{"compound": "K2PbSiTe4", "space_group": "No. 12", "system": "(001)-plane biaxial strain: +1.5%, cell clamped out of plane", "method": "DFT (PBE)", "mean NN distance [angstrom]": 3.061, "shortest bond length from Te to its first coordination sphere [angstrom]": 2.787, "first-shell Te bond distance (max.) [angstrom]": 2.863}
{"compound": "ordered Sc0.75Al0.25N", "space_group": "No. 12", "system": "[100], [010] shear strain component = +2.25%", "method": "MACE-MPA-0 (machine-learned potential)", "strain energy per atom [meV/atom]": 2.115, "shearing stress (τ) [GPa]": 2.798}
{"compound": "GaAl3B2P6", "space_group": "No. 8", "system": "ε_biax = -3% in the (100) plane", "method": "DFT (PBE)", "electron effective mass [m_e]": 0.32}
{"compound": "4H-ZnS", "space_group": "No. 186", "system": "ε_biax = -4.5% in the (0001) plane", "method": "GW (G0W0@PBE)", "computed bandgap energy [eV]": 3.07, "experiment": "unstrained ZnS (4H, P63mc): band gap 3.85 eV"}
{"compound": "ScAlO3 (scandium aluminum oxide)", "space_group": "No. 160", "method": "vdW-DF2", "computed E_g (direct) [eV]": 4.170}
{"compound": "HfPtS2Se2", "system": "isolated sheet", "method": "r2SCAN meta-GGA", "lattice parameter along the a axis [angstrom]": 3.659, "cell parameter along the b axis [angstrom]": 6.064, "mean NN distance [angstrom]": 2.474, "out-of-plane distance between the outermost atoms [angstrom]": 3.183, "shortest bond length from Pt to its first coordination sphere [angstrom]": 2.417, "first-shell Pt bond distance (max.) [angstrom]": 2.535}
{"compound": "La-Al compound La3Al", "space_group": "No. 221", "method": "optB88-vdW", "ΔE_f [eV atom⁻¹]": -0.21}
{"compound": "Al2TeSe", "space_group": "R3m", "method": "PET-OMat-S+D3(BJ) (machine-learned potential)", "minimum optical phonon frequency ω_min at the Γ point (imaginary modes negative) [cm⁻¹]": 40.56}
{"compound": "WSe2", "system": "sheet", "method": "r2SCAN meta-GGA", "electron effective mass [m_e]": 0.34}
{"compound": "H2MnFeO4", "space_group": "No. 26", "system": "[010] axis strained uniaxially by -1%", "method": "r2SCAN meta-GGA", "magnetization M [μB per atom]": 0.12}
{"compound": "W2TiVO8 (tungsten titanium vanadium oxide)", "space_group": "No. 47", "system": "ε_biax = -1.5% in the (001) plane", "method": "DFT (PBE)", "remark": "doubtful", "lattice parameter along the a axis [angstrom]": 2.783, "cell parameter along the b axis [angstrom]": 6.595, "c lattice constant [angstrom]": 6.934, "mass density [g cm⁻³]": 7.758, "mean NN distance [angstrom]": 1.958, "shortest bond length from Ti to its first coordination sphere [angstrom]": 1.945}
{"compound": "Cu4S2TeSe", "space_group": "No. 187", "method": "MACE-MPA-0 (machine-learned potential)", "remark": "without LO-TO splitting", "highest optical phonon frequency at Γ [cm⁻¹]": 186}
{"compound": "B2 CdAu", "method": "PET-OMat-S (machine-learned potential)", "ΔE_f [eV atom⁻¹]": -0.18, "experiment": "formation enthalpy -37.8 kJ/mol, or -0.196 eV/atom"}
{"compound": "SrCaCo4As4 (strontium calcium cobalt arsenide)", "space_group": "No. 12", "method": "DFT (PBE)", "ΔE_f [eV atom⁻¹]": -0.55}
{"compound": "AlSb (aluminum antimonide)", "space_group": "No. 205", "method": "DFT (PBEsol)", "ΔE_f [eV atom⁻¹]": -0.02, "experiment": "AlSb (zincblende, F-43m): formation enthalpy -50.2 kJ/mol (300 K)"}
{"compound": "GeSnS4", "system": "sheet", "method": "PBE+D3(BJ)", "ionization potential [eV]": 6.79}
{"compound": "ReO3 (rhenium oxide)", "space_group": "No. 182", "system": "ε_biax = -3% in the (0001) plane", "method": "MACE-MPA-0 (machine-learned potential)", "remark": "without LO-TO splitting", "highest optical phonon frequency at Γ [cm⁻¹]": 826}
{"compound": "IrPtGeSi", "space_group": "No. 6", "method": "r2SCAN meta-GGA", "average DOS within approximately ±0.2 eV of the Fermi level [states/eV per atom]": 0.131}
{"compound": "NbTi3Si2Ge2", "space_group": "No. 47", "system": "[001] axis strained uniaxially by -1.5%", "method": "DFT (PBE)", "V/N [Å³ per atom]": 15.7}
{"compound": "Gd9W4Sb (gadolinium tungsten antimonide)", "space_group": "No. 194", "method": "PBE+U", "V/N [Å³ per atom]": 27.3}
{"compound": "LaYPt4Si4 (lanthanum yttrium platinum silicide)", "space_group": "No. 99", "method": "PET-MAD-S 1.6 (machine-learned potential)", "V/N [Å³ per atom]": 17.7}
{"compound": "Fe-Co-Ni compound FeCo2Ni", "space_group": "No. 123", "system": "in the unit cell of FePt2Ni", "method": "DFT (PBE)", "magnetization M [μB per atom]": 1.80}
{"compound": "Hf-Ni-Ga compound HfNi12Ga3", "space_group": "No. 123", "method": "PET-OMat-S (machine-learned potential)", "V/N [Å³ per atom]": 11.8}
{"compound": "MoSiC2", "space_group": "No. 156", "method": "DFT (PBEsol)", "lattice parameter along the a axis [angstrom]": 3.099, "c lattice constant [angstrom]": 16.47, "mass density [g cm⁻³]": 5.385, "mean NN distance [angstrom]": 1.917, "shortest bond length from Si to its first coordination sphere [angstrom]": 1.880, "first-shell Si bond distance (max.) [angstrom]": 1.938}